Simulation summary

crystal; space group; case; functional; remark; result; experimental value
RuCo2PtSi8; R3m; -; PET-OMat-S (machine-learned potential); -; volume 14.3 Å³ per atom; -
cubic perovskite barium zirconate; -; initial space group R3m; PBE; -; static dielectric constant 66.8; static permittivity 43 (cubic perovskite)
CoNiSi4; P4/mmm; -1.5% uniaxial strain along [001]; PBE; -; volume 13.0 Å³ per atom; -
tetragonal LiSbO2; No. 99; -; HSE06@PBE; doubtful: the step to a band edge, which was taken from another method's bands, may not hold here; calculated smallest direct gap 1.762 eV; -
tetragonal SrCaSn2O6; No. 123; -; PBEsol; -; electron effective mass 0.21 electron masses; -
rock-salt ZnO; Fm-3m; +3% biaxial strain in the (001) plane; PBE+D3(BJ); -; calculated band gap 0.63 eV; unstrained ZnO (wurtzite, P63mc): band gap 3.37 eV (bulk)
monoclinic TaW2N3; No. 8; -; revTPSS; -; density of states within about 0.2 eV of the Fermi level 0.434 states/eV per atom; -
rhombohedral In3GaN2As2; No. 160; -; SevenNet-l3i5 (machine-learned potential); -; bulk modulus 74 GPa; -
hexagonal LaCu2; No. 191; -; r2SCAN; -; "density of states within about 0.2 eV of the Fermi level 0.578 states/eV per atom; mean Fermi velocity 5.700 10⁵ m/s"; -
Co; Fm-3m; -; LDA; doubtful; volume 9.6 Å³ per atom; volume 11.17 Å³/atom (diffraction)
Ba2MgNi4Ge4; Cmcm; -; PBE; -; volume 19.2 Å³ per atom; -
orthorhombic Ti4MoCN4; No. 44; uniaxial strain ε = +0.75% along [010]; PBE; -; "density of states within about 0.2 eV of the Fermi level 0.469 states/eV per atom; energy relative to the unstrained cell 1.017 meV/atom; uniaxial stress, positive in tension 4.070 GPa"; -